formula & space group & case & theory & remark & volume per atom [Å³/atom] & measured \\
\hline
TaPt4S7Se3 & P3m1 & - & rev-vdW-DF2 & - & 20 & - \\
LiNbRuSi & F-43m & - & r²SCAN & - & 14 & - \\
HgCoC4N4Se4 & I-4 & (001)-plane biaxial strain: +0.8% & HSE06 & - & 25 & unstrained HgCoC4N4Se4 (I-4): volume 21.00 Å³/atom (213 K, diffraction) \\
W2Mo2CrN5 & P3m1 & 14% unlike-species pairs, P3m1 ordering & PBEsol & - & 10 & - \\
LiLa2RuO6 & C2/m & - & SevenNet-l3i5 (machine-learned potential) & - & 13 & LiLa2RuO6 (P21/c): volume 12.20 Å³/atom (diffraction) \\
VCu6In & P4/mmm & - & r²SCAN & not the ground state & 13 & - \\
Sr2SiGeH12 & R-3m & (0001)-plane biaxial strain: -1.2% & HSE06 & - & 10 & - \\
LuSiO & R-3m & - & LAK & - & 17 & - \\
Ca4CuO5 & I4/m & - & MACE-MPA-0 (machine-learned potential) & - & 13 & - \\
NiIn & Cmmm & at 9 GPa & MACE-MPA-0 (machine-learned potential) & - & 15 & - \\
Ni5SnS2 & I4/mmm & - & r2SCAN+rVV10 & - & 14 & - \\
C6H4Br2O2Se & Pc & at 2 GPa & r2SCAN+D3(BJ) & - & 12 & C6H4Br2O2Se (Pc) at ambient pressure: volume 13.96 Å³/atom (120 K, diffraction) \\
Sc4AsSe3 & I4/mmm & - & r²SCAN & - & 20 & - \\
Ti2NbMo5 & I4/mmm & - & r²SCAN & - & 16 & - \\
K4TlInCl6 & C2/m & (010)-plane biaxial strain: +1.5% & PBEsol & - & 31 & - \\
Ta6NbMo5 & Immm & - & HSE06 & - & 17 & - \\
RhNiPd4 & Amm2 & - & PBEsol & - & 14 & - \\
Cd2Pb2SnSe5 & I4/mmm & at 4 GPa & PET-OMAD-S (machine-learned potential) & - & 24 & - \\
Fe2Pd9Bi & I4/mmm & 56% unlike-species pairs, I4/mmm ordering & SevenNet-l3i5 (machine-learned potential) & - & 16 & - \\
VPdPt & Pmmn & - & r²SCAN & - & 14 & - \\
B3AsSb2 & Cm & - & BEEF-vdW & doubtful: it relaxed to a cell whose proportions differ from the given one's by over 8% & 18 & - \\
LuAgMo2O8 & P-3m1 & at 10 GPa & PBEsol & - & 14 & - \\
SrO2 & I4/mmm & at 3 GPa & r²SCAN & - & 14 & SrO2 (I4/mmm) at ambient pressure: volume 13.76 Å³/atom (diffraction) \\
W2Mo & Cmcm & (001)-plane biaxial strain: +1.6% & r²SCAN & - & 16 & - \\